beta-molybdenum digermanide was studied in BEEF-vdW, where its DOS within ~0.4 eV of E_F equals 0.268 states/eV per atom. Within DFT (PBEsol), rock salt scandium monoselenide is found to have a DOS within ~0.4 eV of E_F of 0.594 states/eV per atom. Within DFT (r2SCAN), the neutral lanthanum vacancy in tetragonal LaSc2Zn intermetallic in P4/mmm (simulation box of 32 atoms) is found to have a DOS within ~0.4 eV of E_F of 1.180 states/eV per atom. Cobalt on the nickel site in cubic MgTiNi4 intermetallic in F-43m (site fraction 1/16) was studied in hybrid DFT (HSE06), where its DOS within ~0.4 eV of E_F equals 0.517 states/eV per atom. Within rev-vdW-DF2, nickel on the ruthenium site in hexagonal Mg3Ru2Ga3 intermetallic in P-62m (site fraction 1/6) is found to have a DOS within ~0.4 eV of E_F of 0.489 states/eV per atom. Within hybrid DFT (HSE06), bismuth on the antimony site in cubic nickel antimonide (Ni3Sb) in Pm-3n (site fraction 1/8) is found to have a DOS within ~0.4 eV of E_F of 0.580 states/eV per atom. Al substituting for Pt (next to 4 Mg and 8 Pt) in MgPt6Ga in P4/mmm (1 in 24) was studied in DFT (r2SCAN), where its DOS within ~0.4 eV of E_F equals 0.592 states/eV per atom. Lead on the aluminum site in cubic Cr3Al intermetallic in Pm-3n (site fraction 1/8) was studied in DFT (PBEsol), where its DOS within ~0.4 eV of E_F equals 0.696 states/eV per atom. Within SG4, rhombohedral Pb2Si4CGe5 in R3 is found to have a DOS within ~0.4 eV of E_F of 0.301 states/eV per atom. Within DFT (r2SCAN), LiMgPdSn-type CoFeMnSi is found to have a DOS within ~0.4 eV of E_F of 0.537 states/eV per atom, a degree of spin polarisation around E_F of 78.63 % and a largest single-site spin moment (m_max) of 2.769 μB. When it is measured, the ordered moment is 2.22 μB (polycrystal, for Mn, 295 K, XMCD sum rules). V substituting for Sn in Fe3Sn in P63/mmc (1 in 6) was studied in DFT (PBEsol) (remark: doubtful), where its DOS within ~0.4 eV of E_F equals 0.927 states/eV per atom, its degree of spin polarisation around E_F equals -29.98 %, its total spin moment m_s of the cell equals 34.84 μB and its largest single-site spin moment (m_max) equals 2.128 μB. NaBaNb2O6 in P4/mmm was studied in vdW-DF-C09, where its DOS within ~0.4 eV of E_F equals 0.173 states/eV per atom. Aluminum on the silicon site in monoclinic EuKSiS4 in P21/m (site fraction 1/4) was studied in DFT (r2SCAN), where its DOS within ~0.4 eV of E_F equals 0.464 states/eV per atom, its degree of spin polarisation around E_F equals 91.15 % and its largest single-site spin moment (m_max) equals 6.298 μB. orthorhombic LaCu4Al8 intermetallic in Immm was studied in SCAN+rVV10, where its DOS within ~0.4 eV of E_F equals 0.281 states/eV per atom. Within AM05, boron on the carbon site (site 2 of 2) in hexagonal titanium silver carbide (Ti4AgC3) in P63/mmc (16.7% B doping) is found to have a DOS within ~0.4 eV of E_F of 0.531 states/eV per atom. tetragonal ordered LaCoGe0.5Si0.5 in P4mm was studied in DFT (PBEsol) (remark: doubtful: the average over energy may be far from the value at the Fermi level itself, and can even change the other way), where its DOS within ~0.4 eV of E_F equals 0.723 states/eV per atom and its degree of spin polarisation around E_F equals 13.36 %. Ag substituting for Rh (next to 6 Rh and 6 Sn) in Rh5Sn3 in Cmmm (1 in 20) was studied in hybrid DFT (HSE06), where its DOS within ~0.4 eV of E_F equals 0.315 states/eV per atom. Within AM05, silicon on the tin site (site 1 of 3) in hexagonal MgMn6Sn6 intermetallic in P6/mmm (16.7% Si doping) is found to have a DOS within ~0.4 eV of E_F of 0.669 states/eV per atom, a degree of spin polarisation around E_F of -20.44 % and a largest single-site spin moment (m_max) of 2.158 μB. Zirconium on the titanium site in orthorhombic silver manganese titanium sulfide (AgMnTiS4) in Imma (site fraction 1/4) was studied in DFT (PBEsol), where its DOS within ~0.4 eV of E_F equals 0.469 states/eV per atom, its total spin moment m_s of the cell equals 0.001 μB and its largest single-site spin moment (m_max) equals 3.059 μB. Niobium on the molybdenum site in tetragonal WMo2Cr intermetallic in P4/mmm (site fraction 1/16) was studied in r2SCAN-L, where its DOS within ~0.4 eV of E_F equals 0.659 states/eV per atom. Within DFT (PBEsol), Ca substituting for Pd (site 2 of 2) in TiAl3-type Pd3In in I4/mmm (1 in 24) is found to have a DOS within ~0.4 eV of E_F of 0.446 states/eV per atom. Within DFT (PBEsol), phosphorus on the carbon site (next to 4 Si) in trigonal ordered Ge0.5Si2.5C in P3m1 (site fraction 1/8) is found to have a DOS within ~0.4 eV of E_F of 0.223 states/eV per atom. tetragonal MgAg5Zn intermetallic in P4/mmm was studied in hybrid DFT (HSE06), where its DOS within ~0.4 eV of E_F equals 0.270 states/eV per atom. Within DFT (r2SCAN), the neutral aluminum vacancy (next to 6 Al, 2 Nb and 4 Ti) in orthorhombic Ti3Nb3Al10 intermetallic in Cmmm (simulation box of 32 atoms) is found to have a DOS within ~0.4 eV of E_F of 0.540 states/eV per atom. Within SOGGA, rhombohedral GaY8Sb3Te4 in R-3m is found to have a DOS within ~0.4 eV of E_F of 0.327 states/eV per atom. Within DFT (PBEsol), the neutral phosphorus vacancy in cubic copper thiophosphate (Cu3PS4) in P-43m (simulation box of 32 atoms) is found to have a DOS within ~0.4 eV of E_F of 0.508 states/eV per atom. Ta5Ti3C8 in R3m was studied in hybrid DFT (HSE06), where its DOS within ~0.4 eV of E_F equals 0.236 states/eV per atom. Within hybrid DFT (HSE06), aluminum on the gallium site in tetragonal NbZn2Ga intermetallic in P4/mmm (site fraction 1/8) is found to have a DOS within ~0.4 eV of E_F of 0.182 states/eV per atom. A neutral O interstitial in MgAuSe2O6 in P-1 (30-atom cell) was studied in DFT (PBEsol) (remark: doubtful: it relaxed to a cell whose proportions differ from the given one's by over 8%), where its DOS within ~0.4 eV of E_F equals 0.112 states/eV per atom. hexagonal Ba2CuZn intermetallic in P63/mmc was studied in r2SCAN+rVV10, where its DOS within ~0.4 eV of E_F equals 0.819 states/eV per atom. Molybdenum on the vanadium site in trigonal niobium vanadium phosphide (NbVP) in P31m (site fraction 1/9) was studied in DFT (PBEsol), where its DOS within ~0.4 eV of E_F equals 0.555 states/eV per atom. Within DFT (PBEsol), monoclinic copper silver indium telluride (CuAg3In4Te8) in Cm is found to have a DOS within ~0.4 eV of E_F of 0.126 states/eV per atom and an excess enthalpy over a mechanical mixture of Pmn21 AgInTe2 and Pmn21 CuInTe2 of 1.173 meV/atom.